Computed values

| Crystal | Space group | Case | Functional | Remark | Result | lab value |
|---|---|---|---|---|---|---|
| Ag2AuSn2 | Pmma, orthorhombic | - | DFT (PBEsol) | - | heat of formation -0.01 eV per atom | - |
| IrRhGe4 | P4/mmm | - | PET-OMat-S (machine-learned potential) | - | V/N 17.8 Å³ per atom | - |
| Fe3Ge | Fm-3m, cubic | - | DFT (PBEsol) | - | net spin moment 1.28 μB/atom | saturation moment per atom 1.323 μB (saturation magnetisation) |
| Ca3InNi8 | R3m, rhombohedral | pressurized to 20 GPa | SG4 | - | V/N 12.6 Å³ per atom | - |
| C6HI2N3O6 | C2 | at 1.5 GPa | PET-OMat-S+D3(BJ) (machine-learned potential) | - | V/N 13.3 Å³ per atom | - |
| ZrV2 | P6/mmm | - | DFT (PBEsol) | - | DOS within ~0.2 eV of EF 1.656 states/eV per atom | - |
| Au4Mg3Nb | P4/mmm, tetragonal | - | DFT-LDA | doubtful: it includes the strain energy of another functional's geometry | heat of formation -0.48 eV per atom | - |
| Pb2Se3 | R-3c, rhombohedral | (0001)-plane biaxial strain: +1% | DFT-LDA | - | DOS within ~0.2 eV of EF 0.872 states/eV per atom | - |
| KAsS3 | Immm | - | rSCAN | doubtful: it includes the strain energy of another functional's geometry | heat of formation -0.56 eV per atom | - |
| Ga3Al2N4As | Cm | - | DFT (PBEsol) | - | DOS within ~0.2 eV of EF 0.049 states/eV per atom | - |
| Ag4TeO4S | P213 | at 20 GPa | r2SCAN meta-GGA | - | V/N 13.5 Å³ per atom | - |
| BeHgPbSe4 | I-4, tetragonal | - | PET-OMAD-S (machine-learned potential) | - | bulk elastic modulus 34 GPa | - |
| Cu2Ge3SiSr2 | Amm2, orthorhombic | - | OFR2 | doubtful: it includes the strain energy of another functional's geometry | heat of formation -0.43 eV per atom | - |
| C6H2B2Cl2Se4 | P-1 | - | DD-r2SCANH | - | calculated minimum direct band gap 5.089 eV | - |
| FrCrSe2 | R-3m | - | AM05+U | - | V/N 27.0 Å³ per atom | - |
| F6KRuTl | F-43m, cubic | - | WC | - | electron spin polarization in an energy window around EF -100 %; maximum local spin moment 1.503 μB | - |
| FeSi-type MnSi | - | - | r2SCAN meta-GGA | - | V/N 11.8 Å³ per atom | volume 11.82 Å³/atom (diffraction) |
| Ag2Au3CuIn4Sn2 | Amm2, orthorhombic | - | PET-MAD-S 1.6 (machine-learned potential) | - | V/N 22.3 Å³ per atom | - |
| LaAlO3 | Pm-3m | on the lattice of LaTiO3 | r2SCAN meta-GGA | without LO-TO splitting | maximum zone-center phonon frequency (no LO-TO splitting) 538 cm-1 | - |
| CuGaPd2 | P4/mmm, tetragonal | - | DFT-LDA | - | DOS within ~0.2 eV of EF 0.181 states/eV per atom; ⟨vF⟩ 6.397 10⁵ m/s | - |
| FeGePrSi | Amm2, orthorhombic | -3% strain along [001], no Poisson relaxation | r2SCAN meta-GGA | doubtful | DOS within ~0.2 eV of EF 0.711 states/eV per atom; electron spin polarization in an energy window around EF 29.90 %; maximum local spin moment 1.936 μB | - |
| Lu4Co2Sn5 | C2/m | - | r2SCAN meta-GGA | - | V/N 22.1 Å³ per atom | - |
| AgAuInNi2 | R3m, rhombohedral | - | OFR2 | - | heat of formation 0.22 eV per atom | - |
| AuBiOSe | P4/nmm, tetragonal | - | HSE12 | - | calculated band gap 0.86 eV | - |
| Li2C2N2SeS | P1 | P1 order with 67% unlike pairs | DFT-LDA | doubtful: it includes the strain energy of another functional's geometry | heat of formation -0.27 eV per atom | - |
| BaH4O4P2 | Ccce, orthorhombic | uniaxial [001] strain of -0.5% | MS-B86bl | - | electron band mass 0.74 m_e | - |
| TlHF2 | R-3m | - | r2SCAN meta-GGA | - | V/N 19.3 Å³ per atom | - |
| LaS4V | I4_1/a, tetragonal | - | SevenNet-0 (machine-learned potential) | - | V/N 23.8 Å³ per atom | - |
| MoReS4 | - | freestanding sheet | rSCAN | - | electron work function 4.62 eV | - |
| Bi2ClLaO4 | P4/mmm, tetragonal | +1% (001) biaxial strain, out-of-plane dimension fixed | PBEsol+D3(BJ)-ATM | - | calculated minimum direct band gap 1.353 eV | unstrained Bi2ClLaO4 (P21/c): band gap 2.79 eV (powder, optical absorption edge) |
| Bi2CsKZn2 | P-3m1, trigonal | - | PET-OMat-S (machine-learned potential) | - | bulk elastic modulus 17 GPa | - |
| AuK3O2TeTl2 | P-4m2, tetragonal | - | HSE06 hybrid DFT | - | heat of formation -0.77 eV per atom | - |